Calculations on CdSb4 [P21/c] with HSEsol yield a theoretical energy gap of 0.00 eV. In experiments on Cd0.25Zn0.75S (alloy, P63mc), the band gap is 3.2 eV (film, optical absorption). With DFT (PBEsol), we obtain for CdZn3S4 [P3m1] a theoretical energy gap of 1.52 eV. Calculations on Li4SrSe2I2 [P4/mmm] ([001]–[100] shear strain: +3%) with HSE06@PBE yield a theoretical energy gap of 3.09 eV. Calculations on GeSc2Se2Te2 [I-4m2] (+1% biaxial strain in the (001) plane) with DFT (PBE) yield a theoretical energy gap of 0.47 eV. Calculations on a 2D form of CuCoSeTe with PW91 yield a theoretical energy gap of 0.00 eV. With DFT (PBE), we obtain for Co3Rh [P-6m2] a theoretical energy gap of 0.00 eV. As measured, CuTaO3 (R-3c) has a band gap of 2.23 eV (powder, diffuse reflectance). Calculations on CuTaO3 [Cmcm] with hybrid DFT (HSE06) yield a theoretical energy gap of 3.01 eV. Calculations on ZrGeSi4N8 [I-4] with DFT (PBE) yield a theoretical energy gap of 2.25 eV.